Simulation summary

With DFT (r2SCAN), we obtain for AgZnSb in P-43m a density of 7.90 g/cm³, a cohesive energy of 2.25 eV/atom and a states at Fermi level of 0.174 per eV per atom.
With a switching path (energies and Berry phases in r²SCAN+U), we obtain for BiFeO$_{3}$ in Cc, No. 9 an ideal switching field of 26.8 MV/cm.
With DFT (r2SCAN), we obtain for a (10-11)-oriented Ir$_{3}$Sn$_{2}$Bi surface in P-62m, No. 189 a surface energy of 1.2 J/m2.
Calculations on PdBrCl in Cmcm, No. 63 with a learned potential, harmonic, on a structure that the potential relaxed and DFT didn't yield a lowest optical phonon at Γ (negative if imaginary) by a learned potential of 17 cm⁻¹, a highest phonon at Γ without the LO shift by a learned potential of 325 cm⁻¹, a lowest phonon among the waves that double the cell (negative if imaginary) by a learned potential of -5 cm⁻¹ and a top of the phonon spectrum by a learned potential of 340 cm⁻¹.
In experiments on BaZrO3 (Pm-3m), the volume is 14.73 Å³/atom (diffraction). Calculations on cubic BaZrO$_{3}$ in Pm-3m, No. 221 with DFT (r2SCAN) yield a volume of 15 Å³/atom.
Calculations on Na$_{3}$P in Fm-3m, No. 225 with r²SCANh yield a magnetic moment of 0.0 μB/atom.
Calculations on a (201)-oriented ZnAl$_{2}$Te$_{4}$ surface in P-42c, No. 112 with DFT (r2SCAN) (remark: perhaps lowered by a distortion) yield a surface energy of 0.4 J/m2.
Calculations on CmVO$_{4}$ in P2$_{1}$/c, No. 14 with DFT (r2SCAN) yield a density of 7.60 g/cm³, an energy above competing phases of 43 meV/atom and a cohesive energy of 6.43 eV/atom.
With Boltzmann equation in r²SCAN+rVV10, we obtain for Ca2CdSb2 in Cmc21 (temperature: 300) a mean lattice thermal conductivity at 300 K by the Boltzmann equation in r2SCAN of 0.73 W/(m K), a lattice thermal conductivity in its worst direction at 300 K by the Boltzmann equation in r2SCAN of 0.57 W/(m K), a ratio of the best direction's lattice thermal conductivity to the worst's at 300 K by the Boltzmann equation in r2SCAN of 1.76, a mean width of the phonons, as a share of their frequency, in r2SCAN with dispersion forces at 300 K of 6.6 % and a share of the lattice thermal conductivity that is tunnelling between modes in r2SCAN with dispersion forces at 300 K of 20 %.
Calculations on Li$_{2}$MgHfNb$_{2}$W$_{3}$O$_{18}$ in P3, No. 143 with hybrid DFT (HSE06) yield a calculated band gap with spin-orbit coupling of 4.44 eV.
Calculations on PdPtBe$_{4}$B$_{4}$ in Pmmm, No. 47 with DFT (r2SCAN) yield a magnetic moment of 0.0 μB/atom.
With the Bethe-Salpeter equation (on r²SCAN's bands, from G0W0's gap), we obtain for thoreaulite (SnTa$_{2}$O$_{6}$) (gap: G0W0) a calculated photon energy of the first bright exciton (counted from G0W0's gap) of 3.58 eV.
When BaTiSi2O7 (P-1) is measured, the volume is 13.37 Å³/atom (295 K, diffraction). Calculations on BaTiSi2O7 in P4bm with DFT (r2SCAN) yield a volume of 14 Å³/atom.
With DFT (r2SCAN), we obtain for a (041)-oriented post-perovskite Al$_{2}$O$_{3}$ surface an ionization potential of 6.7 eV.
In experiments on BaB6 (Pm-3m), the density is 4.36 g/cm³ (cubic, 289 K). Calculations on BaB$_{6}$ in Pm-3m, No. 221 with DFT (r2SCAN) yield a density of 4.32 g/cm³, an energy above competing phases of -503 meV/atom, a cohesive energy of 6.10 eV/atom and a states at Fermi level of 0.01 per eV per atom.
Calculations on RbAsP2O7 in P-1 with hybrid DFT (HSE06) yield a calculated band gap of 6.5 eV.
As measured, ZnO (P63mc) has a volume of 11.80 Å³/atom (diffraction). Calculations on ZnO in F-43m with first-order quasi-harmonic phonons in HSE06 (with r²SCAN's k-mesh correction) yield a volume at 300 K with vibrations by HSE06 of 12.03 Å³ per atom and a share of the positive part of the expansion at 300 K that modes with a negative Grüneisen parameter cancel, by HSE06 of 23 %.
With DFT (r2SCAN), we obtain for HoAl3 in R-3m a bulk modulus of 83 GPa.
Calculations on ScCoB$_{4}$ in Cmmm, No. 65 (spin-orbit: if heavy) with isotropic Eliashberg theory in r²SCAN yield a superconducting temperature by isotropic Eliashberg theory in r2SCAN, with any correction for spin-orbit coupling of 0.0 K.
With Boltzmann equation in r²SCAN+U, with Ag's mass set to 23, we obtain for Ag$_{2}$Ni$_{3}$Mn$_{3}$FePd(AsO$_{4}$)$_{2}$(PO$_{4}$)$_{4}$ in C2, No. 5 (temperature: 300, mass of: Ag, mass: 23.0) a mean width of the phonons, as a share of their frequency, at 300 K by the Boltzmann equation in r2SCAN+U, with one element's mass changed of 3.08 %, a share of the lattice thermal conductivity that is tunnelling between modes at 300 K by the Boltzmann equation in r2SCAN+U, with one element's mass changed of 27.94 %, a share of the heat-carrying phonons' scattering that is by four-phonon collisions at 300 K by the Boltzmann equation in r2SCAN+U, with one element's mass changed of 8.8 % and a free path beyond which half of the heat is carried at 300 K by the Boltzmann equation in r2SCAN+U, with one element's mass changed of 23.9 nm.
Calculations on TlCu$_{2}$VTe$_{4}$ in Cc, No. 9 with hybrid DFT (HSE06) yield a calculated band gap of 0.9 eV.
Calculations on NbBe$_{2}$C$_{2}$ in P-3m1, No. 164 (spin-orbit: if heavy) with linear response in r²SCAN yield an electron-phonon coupling λ in r2SCAN, with any correction for spin-orbit coupling of 0.63.
Calculations on Ba$_{3}$SrSi$_{8}$ in P-4m2, No. 115 with DFT (r2SCAN) yield a magnetic moment of 0.0 μB/atom.
With r²SCAN, from the Fermi surface, we obtain for Ba$_{4}$ScNb$_{3}$O$_{12}$ in Im-3m, No. 229 a mean plasma frequency of 3.05 eV.